Computed values

With DFT-PBE, we obtain for the (100) surface of Sc4YN5 in #12 (film thickness 9.4 Å) a computed smallest direct gap of 0.695 eV.
As measured, bulk Ga2O3 (β, C2/m) has a smallest direct gap of 4.9 eV (ARPES). With DFT-PBEsol, we obtain for the (100) surface of β-Ga2O3 in C2/m (11.9 Å film) a computed smallest direct gap of 2.269 eV.
Calculations on the (010) surface of ZnCd2SSe2 in #8 (film thickness 8.4 Å) with RPBE yield a computed smallest direct gap of 1.695 eV.
Calculations on the (110) surface of cubic Li2S (film thickness 6.1 Å) with DFT-HSE06 yield a computed smallest direct gap of 4.313 eV.
With DFT-HSE06, we obtain for the (10-11) surface of Mg2CaSb2 in #164 (film thickness 7.1 Å) a computed smallest direct gap of 1.746 eV.
Calculations on the (110) surface of zincblende SnC in #216 (H-capped slab of thickness 7.2 Å) with HSE06@PBE yield a computed smallest direct gap of 2.864 eV.
Experimentally, InAs (wurtzite, P63mc) has a band gap of 0.44 eV (nanostructure, 300 K, polarized photocurrent spectroscopy). Calculations on the (10-10) surface of wurtzite InAs in P63mc (11.2 Å film) with DFT-PBEsol yield a computed smallest direct gap of 0.567 eV.
Calculations on the (010) surface of AlNbO4 in Pnc2 (9.2 Å film) with HSEsol yield a computed smallest direct gap of 4.302 eV.
When bulk HfO2 (monoclinic, P21/c) is measured, the smallest direct gap is 5.61 eV (powder, 300 K, diffuse reflectance). With DFT-PBEsol, we obtain for the (010) surface of HfO2 in #18 (film thickness 5.1 Å) (remark: doubtful) a computed smallest direct gap of 2.989 eV.
Calculations on the (11-20) surface of Ga2BSbAs2 in P3m1 (3.9 Å film) with HSEsol yield a computed smallest direct gap of 2.122 eV.
Calculations on In3P2As in #119 with DFT-HSE06 yield a computed smallest direct gap of 0.831 eV.
In the lab, CaO (Fm-3m) shows a smallest direct gap of 6.88 eV (NaCl structure, 2 K, at X). Calculations on CaO with PBE+D3(BJ) yield a computed smallest direct gap of 4.026 eV.
As measured, bulk Al2O3 (R-3c) has a band gap of 8.8 eV. With HSE06@PBE, we obtain for the (001) surface of theta-Al2O3 (film thickness 16.5 Å) a computed smallest direct gap of 4.591 eV.
With HSE06@PBE, we obtain for the (001) surface of Na4OBr2 in #139 (film thickness 14.5 Å) a computed smallest direct gap of 3.770 eV.
Experiment gives bulk MgO (Fm-3m) a band gap of 7.8 eV (direct). With PBE0@PBE, we obtain for the (001) surface of MgO in Fm-3m (12.6 Å film) a computed smallest direct gap of 5.928 eV.
As measured, bulk NaI (Fm-3m) has a band gap of 5.86 eV. With DFT-PBE, we obtain for the (110) surface of B1 NaI (film thickness 11.3 Å) a computed smallest direct gap of 3.202 eV.
Calculations on the (010) surface of AlGa2P2As in #8 (film thickness 3.9 Å) with revPBE+D3(BJ) yield a computed smallest direct gap of 2.120 eV.
With HSE06@PBE, we obtain for a (11-20) film of CdZnS2 (about 8 Å thick (on the ordered crystal's own axes), with Te for the outermost S) a computed smallest direct gap of 3.118 eV.
Experimentally, MgTe (F-43m) has a band gap of 3.5 eV (quoted in the Experimental column of Table 1). With PBEsol+SOC, we obtain for zincblende MgTe a computed smallest direct gap of 1.962 eV.
Calculations on the (010) surface of Cd2SnO4 in Pbam (14.9 Å film) with HSE06@PBE yield a computed smallest direct gap of 1.897 eV.
Calculations on Al2ScInO6 in #14 with DFT (LDA) yield a computed smallest direct gap of 2.567 eV.
Experimentally, Bi2Te2Se (R-3m) has a band gap of 0.3 eV (n-type). Calculations on Bi2Te2Se in #166 with PBE+D3 (remark: doubtful: the gap is so narrow that the bands may be crossed or inverted) yield a computed smallest direct gap of 0.063 eV.
With DFT (LDA), we obtain for a two-dimensional (2D) nanosheet of BiSbSeTe2 in #12 (2-layer) a computed smallest direct gap of 0.514 eV.
When AlN (F-43m) is measured, the smallest direct gap is 5.93 eV (film, spectroscopic ellipsometry). With DFT-PBEsol, we obtain for the (001) surface of AlN in #225 (film thickness 10.1 Å) a computed smallest direct gap of 3.408 eV.